DFT (r2SCAN) predicts that Ca3Al2P4 (space group C2/c) has a density of 2.48 g cm⁻³, an energy relative to competing phases of -35 meV per atom and an atomisation energy per atom of 4.20 eV atom⁻¹. Experiment gives Ca3Al2P4 (C2/c) a density of 2.474 g/cm³ (monoclinic, 200 K, calculated from X-ray cell).

hybrid DFT (HSE06) gives magnesium germanium nitride (space group No. 122) a calculated Eg of 4.00 eV. As measured, MgGeN2 (Pna21) has a band gap of 4.28 eV (film, optical transmittance).

DFT (r2SCAN) gives a (001)-oriented Al₂GeO₅ surface (space group No. 15) a specific surface energy of 1.68 J/m2.

DFT-PBEsol gives Rh₆RuMg₄P₆ (space group No. 229) a density of 7.04 g cm⁻³, an energy relative to competing phases of -19 meV per atom and a DOS at the Fermi level of 0.22 per eV per atom.

r2SCAN+U gives Cr8PaTiSn7As7O48 (space group C2) a shear modulus μ of 113 GPa and an elastic modulus of 290 GPa.

DFT (r2SCAN) gives Ir₃RuY₂ (space group No. 166) a largest local moment of 0.66 μ_B, a saturation magnetization of 0.09 T, an absolute value of the spin polarization at EF of 19 % and a lowest energy among non-FM spin configurations, referenced to FM of 24 meV per magnetic atom.

DFT (r2SCAN) predicts that Al₃Cu₃Ni₂ (space group No. 166) has a ΔHf of -0.41 eV atom⁻¹.

DFT (r2SCAN) predicts that Sn₂Hf₂C (space group No. 194) has a ΔHf of -0.61 eV atom⁻¹.